DFT results

[AK13] MnGaNO (space group Pca21), in the unit cell of ZnGaNO: threshold energy for strong absorption (10 per micrometer) = 4.736 eV, refractive index at a wavelength of 589 nm = 2.131, refractive index at a wavelength of 193 nm = 2.386, optical extinction coefficient at a wavelength of 193 nm = 0.887
[PBEsol] MnNi6Ga (space group P4/mmm), -2.4% uniaxial strain along [001], other dimensions held: calculated band-gap energy = 0.00 eV
[HSE06] RuCo2NiPtAl5 (space group Amm2): enthalpy of formation = -0.72 eV/atom
[r²SCAN] Hg4SSeTe2 (space group I-4), ε_biax = +0.8% in the (100) plane: cell volume per atom = 31.6 Å3/atom
[BEEF-vdW] BC2V6 (space group R-3), ε_biax = +1% in the (0001) plane: D(E) averaged from about 0.2 eV below to about 0.2 eV above E_F = 0.862 states/eV per atom
[M06-SX] Cr3GaTiSe8 (space group R3m), up-up-down spin configuration: calculated band-gap energy = 1.08 eV
[PET-OMat-S (machine-learned potential)] Ti2RuGe2 (space group P4/mbm): cell volume per atom = 15.7 Å3/atom
[PBEsol] HfTaO4 (space group P4/nmm), at a pressure of 10 GPa (remark: doubtful: the average over energy may be far from the value at the Fermi level itself, and can even change the other way): D(E) averaged from about 0.4 eV below to about 0.4 eV above E_F = 0.633 states/eV per atom
[PBEsol] ZnCdSe4 (space group P21/c): electron band mass = 0.28 mₑ
[MS-PBEl] Li5CoSeO2 (space group P4/mmm): cell volume per atom = 13.4 Å3/atom
[SG4] Ca8Ir (space group Fm-3m) (remark: without LO-TO splitting): top zone-centre optical mode = 226 cm⁻¹
[MACE-MPA-0 (machine-learned potential)] Zr2Nb2AlGa (space group I4mm): cell volume per atom = 19.5 Å3/atom
[HSE06] EuSi2 (space group I41/amd): D(E) averaged from about 0.2 eV below to about 0.2 eV above E_F = 0.221 states/eV per atom, spin polarization near E_F = 1.48 %, largest atomic spin magnetic moment = 6.847 Bohr magnetons
[MACE-MPA-0 (machine-learned potential)] Li (space group Fm-3m): cell volume per atom = 20.0 Å3/atom [measured: volume = 21.35 Å³/atom (diffraction)]
[PET-OMat-S (machine-learned potential)] Ni2BiSbAs2 (space group P21): cell volume per atom = 19.0 Å3/atom
[HSE06] KNaNb2O6 (space group Amm2): calculated smallest valence-to-conduction band gap at the same k-point = 3.973 eV